DFT results

| compound | space group | system | theory | remark | result | measured |
|---|---|---|---|---|---|---|
| AlBN2 (11-20) surface | R3m, No. 160 | t_film = 7.1 Å | SCAN+rVV10 | - | calculated band gap 2.51 eV | - |
| ordered Zr0.5Ti0.5Fe (1 1 0) surface | P4/mmm, No. 123 | t_film = 4.3 Å | DFT-r2SCAN | doubtful | calculated band gap 0.00 eV | - |
| RhNiCu2 | C2/m | (010) surface, 7.7 Å film | DFT-PBEsol | - | net magnetization 0.21 μB per atom | - |
| TaCuAl6 | P4/mmm, No. 123 | neutral missing Al atom (v(Al)) (next to 8 Al and 4 Cu), 32-atom supercell | HSE12s | - | density of states within about 0.4 eV of the Fermi energy 0.407 states/eV per atom | - |
| ordered Zn0.75Cd0.25Se2 | R-3, No. 148 | - | DFT (LDA) | - | enthalpy of formation -0.33 eV per atom | - |
| B-Ta2O5 | C2/c | (001) surface, 13.4 Å film | DFT-PBEsol | - | calculated minimum direct energy gap 2.780 eV | bulk Ta2O5 (Amm2): band gap = 4.0 eV (powder, diffuse reflectance) |
| CaIr2Ge2 | I4/mmm, No. 139 | Pt-on-Ir substitution (Pt(Ir)), 1-in-10 replacement | DFT-HSE06 | - | density of states within about 0.4 eV of the Fermi energy 0.229 states/eV per atom | - |
| KCoCl3 | - | film with its surfaces parallel to the (10-10) planes, ~12 Å thick, indexed on the ordered crystal's axes, outermost K replaced by Cs | DFT-HSE06 | doubtful | electron affinity (EA) 2.18 eV | - |
| D019 Fe3Ga | P63/mmc, No. 194 | Pt-on-Fe substitution (Pt(Fe)), 16.7% Pt-doped | AM05+SOC | - | density of states within about 0.4 eV of the Fermi energy 0.725 states/eV per atom; total magnetization of the cell 11.79 μB; maximum site-projected spin moment 2.412 μB; maximum absolute local orbital moment 0.076 μB | - |
| Cd5OS4 | I-4m2, No. 119 | - | DFT-HSE06 | - | atomic volume 23.3 Å³/atom | - |
| Pd6CuZn2 (1 0 0) surface | Fmmm, No. 69 | t_film = 8.0 Å | HSEsol | doubtful | density of states within about 0.2 eV of the Fermi energy 0.296 states/eV per atom | - |
| Sc3MnC3 | Cmcm | - | DFT-r2SCAN | - | calculated band gap 0.00 eV | - |
| Pt5AgSi | P4/mmm, No. 123 | Al-on-Si substitution (Al(Si)), 1-in-4 replacement | PET-OMat-S (machine-learned potential) | - | substitutional energy 0.28 eV | - |
| Zr3TaN2 | Cmcm, No. 63 | - | HISS | - | calculated band gap 0.00 eV | - |
| ZrCoNiZn | I-4m2, No. 119 | - | BEEF-vdW | doubtful: the cells may differ in a second way, such as a distortion that only some of them made, so their differences needn't come from the stated change | density of states within about 0.4 eV of the Fermi energy 0.728 states/eV per atom | - |
| ZrNi5Si | P4/mmm | Fe substituting for Ni (12-fold site), 1 in 20 | DFT-HSE06 | - | substitutional energy 1.80 eV | - |
| Sc2Cu4Ni2Ge | C2/m | - | DFT (LDA) | doubtful: it includes the strain energy of another functional's geometry | enthalpy of formation -0.32 eV per atom | - |
| Cu4In3AlSe8 | P1 | Zn substituting for In (site 1 of 3), 1 in 6 | DFT (LDA) | doubtful: it includes the strain energy of another functional's geometry | substitutional energy 0.02 eV | - |
| Mo3SnS4Se4 | P3m1 | As substituting for S (site 2 of 4), 1 in 12 | GFN1-xTB (tight binding) | - | density of states within about 0.4 eV of the Fermi energy 0.386 states/eV per atom | - |
| Mg8LaSb6 | R-3 | (10-11) surface, 13.3 Å film | PET-OMat-S (machine-learned potential) | - | surface formation energy 0.52 J/m2 | - |
| TiNi2ZnAl4 | C2/m, No. 12 | Hf-on-Ti substitution (Hf(Ti)), 1-in-4 replacement | DFT-PBEsol | - | lattice parameter along the a axis 5.545 Å; b lattice parameter 5.545 Å; lattice parameter c 7.610 Å; average bond length at the dopant site (12 nearest neighbors) 2.824 Å; change in average atomic volume 1.288 % | - |
| BeZnSeTe | Pmm2, No. 25 | neutral missing Te atom (v(Te)), 32-atom supercell | DFT-r2SCAN | - | calculated width of the largest electronic gap close to EF 2.053 eV; calculated E_gap (HOMO-LUMO) 2.053 eV | - |
| Cu7In6 (10-11) surface | R-3m, No. 166 | t_film = 8.9 Å | AM05 | - | work function Φ 3.98 eV | - |
| rutile vanadium dioxide (1 1 0) surface | - | t_film = 12.8 Å | vdW-DF2 | - | density of states within about 0.2 eV of the Fermi energy 0.339 states/eV per atom; DOS spin polarization near EF 99.81 %; maximum site-projected spin moment 1.227 μB | - |
| Mo2V2S7Se | P1, No. 1 | Bi-on-Mo substitution (Bi(Mo)) (next to 5 S and 1 Se), 1-in-4 replacement | DFT-r2SCAN | - | density of states within about 0.4 eV of the Fermi energy 0.455 states/eV per atom | - |
| KMgSbBr4Cl2 | C2, No. 5 | - | ωB97X | - | calculated band gap 8.15 eV | - |
| BeZn3Se4 | R3m, No. 160 | Cl-on-Se substitution (Cl(Se)) (site 4 of 4), 1-in-16 replacement | DFT-HSE06 | - | calculated width of the largest electronic gap close to EF 2.314 eV; calculated E_gap (HOMO-LUMO) 0.000 eV | - |
| V4SnC2Se | P-6m2, No. 187 | - | DFT-PBEsol | - | enthalpy of formation -0.55 eV per atom | - |
| platinum disulfide (PtS2) | R-3m, No. 166 | nanosheet, 1-layer-thick film | HSE06+D3 | - | cleavage energy Ecl 0.31 J/m2 | - |
| rock-salt scandium monoselenide | - | - | r2SCAN+D3(BJ) | - | density of states within about 0.2 eV of the Fermi energy 0.589 states/eV per atom; average Fermi velocity 6.774 10⁵ m/s | - |
| HfCu2Al (10-10) surface | P63/mmc, No. 194 | t_film = 7.2 Å | DFT-r2SCAN | - | density of states within about 0.2 eV of the Fermi energy 0.480 states/eV per atom | - |
| Ta2VMo3 | P4/mmm, No. 123 | - | PET-MAD-S 1.6 (machine-learned potential) | without LO-TO splitting | maximum zone-center phonon frequency (no LO-TO splitting) 252 cm-1 | - |